First-principles data

With r2SCAN+rVV10, we obtain for GdNa3I3Br3 (Cm, #8) (remark: the magnetic order is undecided) a largest atomic moment of 6.98 μB, a magnetisation of 0.24 T and a lead of parallel spins over the best other order of 0.0 meV per magnetic atom.
Calculations on Ta2NiO6 (P-1, #2) with r2SCAN+U (remark: the magnetic order is undecided) yield a largest atomic moment of 1.70 μB, a magnetisation of 0.21 T and a lead of parallel spins over the best other order of 0.0 meV per magnetic atom. Measurements on Ta2NiO6 (P42/mnm) find an ordered moment of 1.6 μB (for Ni, 1.5 K, neutron powder diffraction).
With HSEsol, we obtain for VIn8Y7Te16 (R-3m, #166) a largest atomic moment of 2.68 μB and a magnetisation of 0.03 T.
With r2SCAN+U, we obtain for MnBa2O3 (C2/c, #15) a largest atomic moment of 3.85 μB, a magnetisation of 0.00 T and a lead of parallel spins over the best other order of -91 meV per magnetic atom.
Calculations on La8CuGa7O24 (P-1) with HSE yield a largest atomic moment of 1.09 μB, a magnetisation of 0.00 T and a lead of parallel spins over the best other order of -3 meV per magnetic atom.
Calculations on Ga3Co2Nd (Cmcm, #63) with r²SCAN (remark: 4f moments left out) yield a largest atomic moment of 1.42 μB, a magnetisation of 0.00 T, a size of the spin polarisation at Fermi level of 0.00 % and a lead of parallel spins over the best other order of -27 meV per magnetic atom.
Calculations on Fe7TcP8O32 (Pm, #6) with r2SCAN+U (remark: the magnetic order is undecided) yield a largest atomic moment of 3.99 μB, a magnetisation of 0.02 T and a lead of parallel spins over the best other order of -44 meV per magnetic atom.
With r²SCAN, we obtain for Ru3SrO9 (P6/mmm, #191) a largest atomic moment of 1.01 μB, a magnetisation of 0.00 T, a size of the spin polarisation at Fermi level of 0.00 % and a lead of parallel spins over the best other order of -61 meV per magnetic atom.
Calculations on CuBe15S16 (I-42m) with r²SCAN (remark: the magnetic order is undecided) yield a largest atomic moment of 0.40 μB, a magnetisation of 0.02 T and a lead of parallel spins over the best other order of -6 meV per magnetic atom.
With r²SCAN, we obtain for Au5Pd7 (P-4m2, #115) (remark: the magnetic order is undecided) a largest atomic moment of 0.19 μB, a magnetisation of 0.05 T, a size of the spin polarisation at Fermi level of 34 % and a lead of parallel spins over the best other order of 0.0 meV per magnetic atom.
With r2SCAN+rVV10, we obtain for ferberite (FeWO4) (P2/c) a largest atomic moment of 3.40 μB, a magnetisation of 0.00 T and a lead of parallel spins over the best other order of -8 meV per magnetic atom. As measured, it has an ordered moment of 4.75 μB (for Fe, at 30 K, by neutron diffraction, on a powder).
Calculations on TiGd2O5 (Pnma, #62) with r²SCAN (remark: the magnetic order is undecided) yield a largest atomic moment of 6.87 μB, a magnetisation of 0.00 T and a lead of parallel spins over the best other order of -3 meV per magnetic atom.
With r2SCAN+rVV10, we obtain for NdFeRu (Imma) (remark: 4f moments left out; the magnetic order is undecided) a largest atomic moment of 2.88 μB, a magnetisation of 0.62 T, a size of the spin polarisation at Fermi level of 31 % and a lead of parallel spins over the best other order of 3 meV per magnetic atom.
Calculations on Cu2Sb-type MnAlGe (P4/nmm) with r²SCAN yield a largest atomic moment of 2.56 μB, a magnetisation of 0.62 T, a size of the spin polarisation at Fermi level of 45 % and a lead of parallel spins over the best other order of 24 meV per magnetic atom. As measured, it has an ordered moment of 1.7 μB (Cu2Sb type, for Mn, M(I) site) and a saturation magnetisation of 0.369 T (tetragonal, single crystal, 298 K, magnetization curves).
Calculations on V8Ti3MnO28 (R-3, #148) with r²SCAN yield a largest atomic moment of 2.35 μB, a magnetisation of 0.00 T and a lead of parallel spins over the best other order of -3 meV per magnetic atom.
Calculations on Ir2Ti6AgSr7O24 (P1, #1) with HSE yield a largest atomic moment of 0.80 μB and a magnetisation of 0.07 T.
Calculations on Cu7Pu2 (R-3m, #166) with r²SCAN yield a largest atomic moment of 5.04 μB, a magnetisation of 1.00 T, a size of the spin polarisation at Fermi level of 44 % and a lead of parallel spins over the best other order of 28 meV per magnetic atom.
With r2SCAN+U, we obtain for Ho8Cr7O28(NO4) (I222) (remark: 4f moments left out) a largest atomic moment of 0.80 μB, a magnetisation of 0.13 T and a lead of parallel spins over the best other order of 4 meV per magnetic atom.
With r²SCAN, we obtain for UFeRh2 (P4/mmm) a largest atomic moment of 2.87 μB, a magnetisation of 0.28 T and a size of the spin polarisation at Fermi level of 80 %.
With r²SCAN, we obtain for FeRhSb4 (P-1) a largest atomic moment of 1.90 μB, a magnetisation of 0.00 T, a size of the spin polarisation at Fermi level of 0.00 % and a lead of parallel spins over the best other order of -9 meV per magnetic atom.
With r2SCAN+U, we obtain for Ni7ZnGe12O32 (Cm, #8) (remark: the magnetic order is undecided) a largest atomic moment of 1.69 μB, a magnetisation of 0.04 T and a lead of parallel spins over the best other order of -2 meV per magnetic atom.
With HSE, we obtain for Ruddlesden–Popper Mn2Ca3O7 (Cmc21, #36) a largest atomic moment of 2.53 μB, a magnetisation of 0.00 T and a lead of parallel spins over the best other order of -35 meV per magnetic atom.
With r²SCAN, we obtain for Mn3Si (I4/mmm, #139) a largest atomic moment of 3.33 μB, a magnetisation of 0.26 T, a size of the spin polarisation at Fermi level of 77 % and a lead of parallel spins over the best other order of -159 meV per magnetic atom. When Mn3Si (Heusler type, Fm-3m) is measured, the ordered moment is 2 μB (for Mn, Mn I site, approximate).
With HSE, we obtain for GaFe2LaCa2O8 (Pm, #6) a largest atomic moment of 3.95 μB, a magnetisation of 0.00 T and a lead of parallel spins over the best other order of -119 meV per magnetic atom.
With r2SCAN+rVV10, we obtain for MnNi2Te3 (P63/mmc, #194) a largest atomic moment of 4.18 μB, a magnetisation of 0.00 T, a size of the spin polarisation at Fermi level of 0.00 % and a lead of parallel spins over the best other order of -45 meV per magnetic atom.
Calculations on Heusler SnFeCo2 with r²SCAN yield a largest atomic moment of 3.19 μB, a magnetisation of 1.32 T, a size of the spin polarisation at Fermi level of 100 % and a lead of parallel spins over the best other order of 153 meV per magnetic atom. When SnFeCo2 (Fm-3m) is measured, the saturation moment per atom is 1.295 μB (film, 5 K, magnetometry).
With r2SCAN+U, we obtain for 9R-MnBaO3 (R-3m, #166) a largest atomic moment of 2.57 μB, a magnetisation of 0.00 T and a lead of parallel spins over the best other order of -64 meV per magnetic atom. Measurements on MnBaO3 (hexagonal, P63/mmc) find an ordered moment of 3 μB (for Mn, 1.8 K).
With r²SCAN, we obtain for WTi2O6 (P-31m, #162) a largest atomic moment of 0.54 μB, a magnetisation of 0.25 T, a size of the spin polarisation at Fermi level of 97 % and a lead of parallel spins over the best other order of 38 meV per magnetic atom.
With HSE, we obtain for Ir3Sr2O8 (R-3m, #166) a largest atomic moment of 0.50 μB, a magnetisation of 0.00 T and a lead of parallel spins over the best other order of -41 meV per magnetic atom.
Calculations on ZrCrSbO6 (P42nm, #102) with r2SCAN+U yield a largest atomic moment of 2.46 μB, a magnetisation of 0.00 T and a lead of parallel spins over the best other order of -2 meV per magnetic atom.
Calculations on CrTbTeO6 (P-31c, #163) with r2SCAN+U (remark: 4f moments left out) yield a largest atomic moment of 2.43 μB, a magnetisation of 0.00 T and a lead of parallel spins over the best other order of -5 meV per magnetic atom.
Calculations on FeYSi2 (P21/m, #11) with r²SCAN yield a largest atomic moment of 0.84 μB, a magnetisation of 0.00 T, a size of the spin polarisation at Fermi level of 0.00 % and a lead of parallel spins over the best other order of -5 meV per magnetic atom.